Calculated properties

CdZn3O4 in R3m; hybrid DFT (HSE06); calculated energy gap 1.63 eV [experiment: CdZn3O4 (alloy, P63mc): band gap = 2.46 eV (film, near-band-edge luminescence)]
Ba2MgRh in R3m; DFT-PBEsol; calculated energy gap 0.00 eV
CaIrCoSi2 in I-4m2; hybrid DFT (HSE06); calculated energy gap 0.00 eV
Pd3PtAl8 in Pm-3m; hybrid DFT (HSE06); calculated energy gap 0.00 eV
PbPdPt2O6 in Cmmm; DFT (r2SCAN); calculated energy gap 0.00 eV
Ca2IrCdC in P4/mmm; hybrid DFT (HSE06); calculated energy gap 0.00 eV
La2IrPd in Amm2; OFR2; calculated energy gap 0.00 eV
SnSiO4 in P222_1; HSE12; calculated energy gap 5.34 eV
MgCdSc8Zr2 in I4/mmm, +0.8% biaxial strain in the (110) plane; HISS; calculated energy gap 0.00 eV
Mg2Hg5Se2Te5 in R3m, on the lattice of Mg2Cd5Se2Te5; DFT-PBEsol; calculated energy gap 0.00 eV
chalcopyrite ZnSiAs2 in I-42d, at 2 GPa; r2SCAN+rVV10; calculated energy gap 1.31 eV [experiment: ZnSiAs2 (I-42d) at ambient pressure: band gap = 1.74 eV (experimental pseudodirect gap quoted from Landolt-Börnstein)]
AgSn2 in Pnnm; hybrid DFT (HSE06); calculated energy gap 0.00 eV
BaSrZn2SiAl in P3m1; DFT-PBEsol; calculated energy gap 0.00 eV
ferroelectric orthorhombic HfO2; evGW0@r2SCAN; calculated energy gap 6.38 eV [experiment: HfO2 (phase not stated): band gap = 5.93 eV]
InAl2P2Bi in P3m1; DFT-PBEsol; calculated energy gap 0.00 eV
Ir2MnGa in P4/mmm, on the lattice of Ir2ZnGa; DFT (r2SCAN); calculated energy gap 0.00 eV
ScZr4Mg in Cmmm; hybrid DFT (HSE06); calculated energy gap 0.00 eV
ZnP2 in Pna21; hybrid DFT (HSE06); calculated energy gap 2.18 eV [experiment: ZnP2 (β): band gap = 1.6 eV (single crystal, direct, forbidden transition, E perpendicular to c, optical absorption)]
Na2MnO2 in P-3m1; TASK; calculated energy gap 0.00 eV
CsZnSb in F-43m; DFT (LDA); calculated energy gap 0.00 eV
LiNaAl2S4 in I-4; GW (G0W0@r2SCAN); calculated energy gap 5.68 eV
InAlPAs in R3m; DSH; calculated energy gap 2.12 eV
Cs2TlCl3 in Immm; AK13; calculated energy gap 5.79 eV
VMnAl2 in F-43m; optB86b-vdW; calculated energy gap 0.29 eV